Simulation summary

Experimentally, Bi2Se3 (R-3m) has a volume of 28.38 Å³/atom (diffraction). r2SCAN+rVV10 gives monoclinic bismuth selenide (Bi2Se3) (C2/m, monoclinic) a mean atomic volume of 28.8 Å³ per atom.
r2SCAN, for the best-conducting or the mean polarisation gives BaInSn4 (P6/mmm) an energy ħω_pl of the lowest plasma resonance (highest-conductivity or mean polarisation) of 11.79 eV.
Measurements on BaBrI (Pnma) find an optical gap of 5.35 eV (exciton peak in VUV luminescence excitation spectrum). r2SCAN predicts that tetragonal BaBrI (P4/nmm, tetragonal) has a computed direct gap Eg^dir of 3.96 eV.
r2SCAN, averaged at 300 K predicts that tetragonal potassium vanadium oxide (K3VO4) (I-42m, tetragonal) has an average hole effective mass of 5.26 m₀.
a learned potential, at 300 K with vibrations, on a structure that the potential relaxed and DFT didn't predicts that Li4MnRh6P6 (Im-3m) has a MLIP atomic volume at room temperature with phonon contributions of 13.45 Å³ per atom.
r2SCAN+rVV10 predicts that orthorhombic lithium mercury iodide (LiHgI) (Cmcm, orthorhombic) has a volumetric mass density of 6.72 g/cm³, a decomposition energy ΔEd (compound minus competing phases) of 56 meV atom⁻¹, a cohesive energy of 2.13 eV atom⁻¹ and an electronic density of states at the Fermi level N(EF) of 0.08 per eV per atom.
r2SCAN predicts that hexagonal vanadium beryllium boride (V2Be3B) (P6_3/mmc, hexagonal) has a formation enthalpy of -0.35 eV atom⁻¹.
r2SCAN with spin-orbit coupling predicts that trigonal Ba11F21Sb3Te5 (P3m1, trigonal) has a VBM spin splitting (r2SCAN) of 142 meV, a r2SCAN spin splitting at the conduction band minimum of 3 meV, a Rashba parameter at the conduction band minimum (r2SCAN) of 0.33 eV Å, a single-axis share of the spin texture at the conduction band minimum in r²SCAN of 50 % and a r²SCAN-calculated overall uniaxial share of spin polarisation at the conduction band edge of 50 %.
r2SCAN gives orthorhombic Al2Ba2GeSi (Pmm2, orthorhombic) a total magnetic moment per atom of 0.00 μB per atom.
r2SCAN gives monoclinic AgCrGeS4 (P2/m, monoclinic) a site magnetic moment (max.) of 2.73 Bohr magnetons, a saturation magnetic polarisation Js of 0.00 T and a ferromagnetic stabilization energy relative to the lowest competing magnetic order of -35 meV per magnetic atom.
PBEsol, Reuss's bound at 300 K predicts that CuSe (F-43m) has a bulk modulus in the Reuss approximation at room temperature calculated with the PBEsol functional of 79.1 GPa.
PBEsol, at 300 K with vibrations gives TaSbAs (C2/m) a PBEsol volume at room temperature including vibrational effects of 20.26 Å³ per atom.
optB86b-vdW gives trigonal As2Ge2Se5 (P-3m1, trigonal) a formation enthalpy of -0.17 eV atom⁻¹.
a learned potential, at 300 K with vibrations, on a structure that the potential relaxed and DFT didn't gives tetragonal BCLuPd (P4/nmm, tetragonal) a MLIP atomic volume at room temperature with phonon contributions of 13.00 Å³ per atom.
r2SCAN gives MoBeB4 (P-6m2) a total magnetic moment per atom of 0.00 μB per atom.
r2SCAN+rVV10 predicts that orthorhombic INaSnTe (Pmm2, orthorhombic) has a formation enthalpy of -0.86 eV atom⁻¹.